Simulation summary

Compound, Space group, Case, Theory, Remark, Result, expt.
Pb2TiSnO6, Pmm2, +0.75% (001) biaxial strain, DFT-HSE06, -, calculated Eg 3.40 eV, -
Te, P3121, -, PET-MAD-S 1.6+D3(BJ) (machine-learned potential), -, minimum optical phonon frequency ω_min at the Γ point (imaginary modes negative) 86.29 cm^-1, -
Cd3PAs, Cmme, -, PET-OMAD-S (machine-learned potential), -, G_Hill 18.41 GPa; Young's modulus E in the Hill approximation 49.91 GPa, -
V3Sb2Se3, P-62m, [0001] axis strained uniaxially by +2.4%, AM05, -, density of states N(E) averaged over approximately EF ± 0.2 eV 0.856 states/eV per atom; spin polarization near the Fermi level 52.54 %; largest single-site spin moment (m_max) 1.053 μB, -
WAs2, I4/mmm, -, DFT-PBE, doubtful: the cell is unstable against strain in DFT, elastic stiffness c11 140.1 GPa; elastic stiffness c12 50.15 GPa; elastic stiffness c13 36.12 GPa; elastic stiffness c33 38.33 GPa; elastic stiffness c44 -12.65 GPa, -
4H-SiC, -, -0.75% (0001) biaxial strain, DFT-PBE, -, minimum optical phonon frequency ω_min at the Γ point (imaginary modes negative) 190.7 cm^-1; ⟨ε∞⟩ 7.096, "unstrained SiC (4-layer polytype, P63mc): electronic permittivity 6.56 (in the basal plane, long-wavelength limit of Cauchy fit to measured indices)"
Zn3Cd, I4/mmm, -, AM05, -, density of states N(E) averaged over approximately EF ± 0.2 eV 0.304 states/eV per atom; mean carrier speed at the Fermi energy 13.77 10⁵ m/s, -
Y3Pt2Ga9, Immm, +0.5% (100) biaxial strain, DFT-PBE, -, unit-cell edge length a 4.201 angstrom; lattice constant b 10.15 angstrom; unit-cell edge length c 12.40 angstrom; crystallographic density Dx 8.070 g/cm3; average nearest-neighbor distance 2.703 angstrom; minimum first-shell coordination distance d_min of Pt 2.567 angstrom, -
α-Ti, P63/mmc, +1% biaxial strain in the (0001) plane, GFN1-xTB (tight binding), -, V/N 18.5 A^3/atom, unstrained Ti (P63/mmc): volume 17.66 Å³/atom (diffraction)
BaSrHf2O6, P4/mmm, -1.5% (001) biaxial strain, DFT-PBEsol, -, unit-cell edge length a 4.063 angstrom; unit-cell edge length c 8.308 angstrom; crystallographic density Dx 8.207 g/cm3; average nearest-neighbor distance 2.208 angstrom; minimum first-shell coordination distance d_min of O 2.032 angstrom; longest O–X distance (X = first-shell neighbor) 2.106 angstrom, -
Li2GeO3, Cmc21, -, DFT-PBE, -, V/N 11.2 A^3/atom, volume 10.66 Å³/atom (diffraction)
CoNi4Cu5, P-6m2, -2.25% (0001) biaxial strain, DFT-PBEsol, doubtful, "density of states N(E) averaged over approximately EF ± 0.2 eV 1.077 states/eV per atom; E_strained − E_unstrained 18.00 meV atom⁻¹; average in-plane normal stress (+ tensile, − compressive) -11.45 GPa", -
Ta3W2C5, R-3m, at p = 6 GPa, MACE-MPA-0 (machine-learned potential), -, V/N 10.7 A^3/atom, -
La2TiFeO6, Amm2, -, DFT-PBE, -, net magnetization 0.40 μB/atom, -
GeCrTe3, R-3, -2% (0001) biaxial strain, PBE+D3(BJ), -, unit-cell edge length a 6.684 angstrom; unit-cell edge length c 20.15 angstrom; crystallographic density Dx 6.486 g/cm3; average nearest-neighbor distance 2.575 angstrom; minimum first-shell coordination distance d_min of Te 2.583 angstrom; longest Te–X distance (X = first-shell neighbor) 2.727 angstrom, "unstrained GeCrTe3 (layered rhombohedral, R-3): a = 6.826, c = 20.531 Å (hexagonal setting, powder XRD); unstrained GeCrTe3 (trigonal, R-3): density 6.091 g/cm³ (293 K, calculated from X-ray cell)"
bcc In, -, -, DFT-PBEsol, -, V/N 26.2 A^3/atom, In (I4/mmm): volume 25.49 Å³/atom (diffraction)